First-principles data

SCAN gives cubic potassium manganese trichloride [Pm-3m] (at 2 GPa) (remark: doubtful) a me* of 2.70 mₑ.
GW (G0W0@LDA) gives trigonal SrPbTeO6 [P312] (on the lattice of SrSnTeO6) a calculated energy gap of 4.09 eV.
DFT (LDA) gives tetragonal CuGe4Se3Te2 [I4mm] (at 1 GPa) a density of states within about 0.2 eV of the Fermi energy of 0.419 states/eV per atom.
vdW-DF-cx predicts that γ-YDS (remark: doubtful: it includes the strain energy of another functional's geometry) has a ΔEf of -3.36 eV per atom.
PET-OMat-S+D3(BJ) (machine-learned potential) predicts that tetragonal Sr4Hf3O10 [I4/mmm] has a V/N of 14.5 Å³/atom.
HSE06+D3 gives In4Se5S3 [Cm] (Cm order with 33% unlike pairs) a mass density of 5.245 g cm⁻³, an average nearest-neighbor distance of 2.478 Å, an a-axis length of 22.37 Å, a b lattice parameter of 3.839 Å, a c of 7.163 Å and a β (conventional cell) of 102.0 deg.
HLE17 predicts that Hf2WSi2Ge [Cmmm] has a density of states within about 0.2 eV of the Fermi energy of 0.589 states/eV per atom.
DD-PBE0 predicts that triclinic C28H30O2S2 [P-1] has a calculated minimum direct band gap of 2.606 eV.
MACE-MPA-0 (machine-learned potential) predicts that tetragonal HfTiSi [P4/nmm] has a ΔEf of -0.47 eV per atom.
r2SCAN+D3(BJ) gives monoclinic SbS2 [C2/m] a me* of 0.30 mₑ.
PET-OMat-S+D3(BJ) (machine-learned potential) predicts that monoclinic C5FeO5 [C2/c] has a V/N of 15.8 Å³/atom. Experimentally, C5FeO5 (C2/c) has a volume of 16.01 Å³/atom (diffraction).
DSH predicts that orthorhombic Cs3NbO2S2 [Imm2] has a calculated minimum direct band gap of 5.543 eV.
DFT (PBEsol) gives hexagonal W3Se4 [P6_3/m] (on the lattice of Nb3Se4) (remark: doubtful: the average over energy may be far from the value at the Fermi level itself, and can even change the other way) a density of states within about 0.4 eV of the Fermi energy of 0.597 states/eV per atom.
PET-OMat-S (machine-learned potential) gives tetragonal Co5PtNi2 [I4/mmm] an elastic stiffness coefficient c44 of 133.3 GPa, a Poisson's ratio (Voigt–Reuss–Hill average) of 0.237, a longitudinal acoustic velocity (polycrystalline average) of 5.036 km/s, a polycrystalline transverse sound velocity of 2.958 km/s and a Debye characteristic temperature from elastic data of 432.4 K.
PET-OMAD-S (machine-learned potential) predicts that cubic Laves phase TiCr2 (+2.4% uniaxial strain along [111]) has a V/N of 13.1 Å³/atom. Experimentally, unstrained TiCr2 (P63/mmc) has a volume of 14.05 Å³/atom (diffraction).
DFT (PBEsol) gives rhombohedral Na5H4F [R-3m] (+0.5% biaxial strain in the (0001) plane) a V/N of 13.5 Å³/atom.
SevenNet-0 (machine-learned potential) gives Ni2Cu7Sn3 [P3m1] a ΔEf of -0.02 eV per atom.
DFT (r2SCAN) predicts that monoclinic SrCaRh2O6 [C2/m] has a bulk modulus B0 of 169 GPa.
DFT (r2SCAN) gives RuCu3Ga5 [I-4m2] (at 10 GPa) a volume change of -7.140 %.
DFT (PBEsol) predicts that orthorhombic Mg2Hf2SbAs [Cmcm] (-1% biaxial strain in the (001) plane) has a calculated energy gap of 0.00 eV.
hybrid DFT (HSE06) predicts that rhombohedral Ti2Al3Ir3 [R-3m] has a softest optical mode frequency at q = 0 (negative if unstable) of 84.21 cm⁻¹.
hybrid DFT (HSE06) gives tetragonal BaCu2O2 [I4_1/amd] (+3% uniaxial strain along [001], other dimensions held) an average nearest-neighbor distance of 2.026 Å, a shortest Cu nearest-neighbour distance of 1.852 Å and a largest Cu–ligand distance in the first coordination shell of 1.852 Å.
DFT (LDA) predicts that Fe4ZnGa [C2/m] (spins parallel) has a magnetization M of 1.37 μ_B/atom.
r2SCAN+rVV10 predicts that hexagonal carbon diselenide [P6_3/mmc] (at 4 GPa) has a V/N of 15.3 Å³/atom.